First-principles data

| compound | space group | case | functional | remark | V/N [A^3/atom] | expt. |
|---|---|---|---|---|---|---|
| C$_{10}$H$_{12}$P$_2$O$_8$S$_2$ | P$\bar{1}$, triclinic | - | rVV10 | - | 11.3 | - |
| Ni$_2$PtAl$_3$ | P3m1, trigonal | - | r²SCAN | - | 13.4 | - |
| InGa$_4$P$_2$As$_3$ | Imm2, orthorhombic | -3% (001) biaxial strain | r²SCAN | - | 22.0 | - |
| Ni7AlGe2 | I4/mmm | -0.75% biaxial strain in the (001) plane | GGA-PBEsol | - | 12.1 | - |
| FeSn$_4$ | P4/mcc, tetragonal | +0.5% (001) biaxial strain | r²SCAN | doubtful | 22.9 | - |
| hexagonal Cu2Fe3Ho | P6/mmm | - | MACE-MPA-0 (machine-learned potential) | - | 14.8 | - |
| La$_2$Sc$_2$HfZrPt$_4$ | C222, orthorhombic | - | HSE | - | 23.0 | - |
| HfTaV2O8 | C2/m | - | r²SCAN | - | 11.1 | - |
| C15 ZrCo$_2$ | - | +1% (001) biaxial strain | GGA-PBEsol | - | 13.3 | unstrained ZrCo2 (Fd-3m): volume 13.89 Å³/atom (diffraction) |
| BaVAsO$_6$ | P$\bar{3}$1c, trigonal | - | PET-MAD-S 1.6+D3(BJ) (machine-learned potential) | - | 13.6 | - |
| CdI2-type hafnium ditelluride | - | - | vdW-DF3-opt2 | - | 29.6 | - |
| MgGaF$_5$ | P$\bar{1}$, triclinic | - | GGA-PBEsol | - | 12.5 | - |
| PbZn4S5 | I4/mmm | - | MACE-MPA-0 (machine-learned potential) | - | 19.1 | - |
| Sr2Au2PAs | P-6m2 | +2.4% uniaxial strain along [11-20] | PBEsol+D3 | - | 23.1 | - |
| Na$_2$AuCuSe$_2$ | C2/m, monoclinic | - | GGA-PBEsol | - | 25.0 | - |
| Sc$_4$Ru$_3$Pd | P4/mmm, tetragonal | - | GGA-PBEsol | - | 16.1 | - |
| Na$_4$MgSi$_2$Se$_6$ | C2, monoclinic | -3% uniaxial strain parallel to [100] | PET-OMat-S (machine-learned potential) | - | 24.0 | - |
| Mo$_{15}$Sn$_2$Se$_{19}$ | R$\bar{3}$c, rhombohedral | -3% (0001) biaxial strain | PET-MAD-S 1.6 (machine-learned potential) | - | 21.7 | - |
| TiGeSe | P4/nmm | +0.5% uniaxial strain along [100] | BEEF-vdW | - | 17.5 | - |
| MgScAl$_6$ | P4/mmm, tetragonal | +1% (001) biaxial strain | r²SCAN | - | 17.4 | - |
| Nb4Pt2In5 | P2/m | - | PET-MAD-S 1.6 (machine-learned potential) | - | 19.0 | - |
| C$_2$H$_4$N$_2$Se$_2$ | P2$_1$/c, monoclinic | under 2 GPa pressure | rVV10 | - | 12.1 | - |
| MgSe$_2$ | R$\bar{3}$m, rhombohedral | - | GGA-PBEsol | - | 24.5 | - |
| LiMgPdSn-type CrFeCoGe | - | - | DFT-LDA | - | 10.9 | - |
| PtS2F2 | C2/m | - | r2SCAN+rVV10 | - | 18.8 | - |
| NpAl$_3$ | Pm$\bar{3}$m, cubic | - | HSE | not the ground state | 19.1 | - |
| MgMnSe$_2$ | P$\bar{4}$m2, tetragonal | under 6 GPa pressure | WC | - | 23.0 | - |
| Sc$_2$Se$_2$Te | R3m, rhombohedral | - | DFT-LDA | - | 24.0 | - |
| TiZn$_7$ | Fm$\bar{3}$m, cubic | - | HSE | - | 15.2 | - |
| MgCuZn$_2$O$_4$ | I$\bar{4}$2m, tetragonal | under 4 GPa pressure | GGA-PBEsol | - | 11.4 | - |
| platinum tetrafluoride | I4$_1$md, tetragonal | - | PET-OMAD-S (machine-learned potential) | - | 13.1 | PtF4 (Fdd2): volume 12.71 Å³/atom (293 K, diffraction) |
| GaIn$_4$As$_2$Sb$_3$ | I$\bar{4}$m2, tetragonal | +2% uniaxial strain parallel to [100] | GGA-PBEsol | - | 31.0 | - |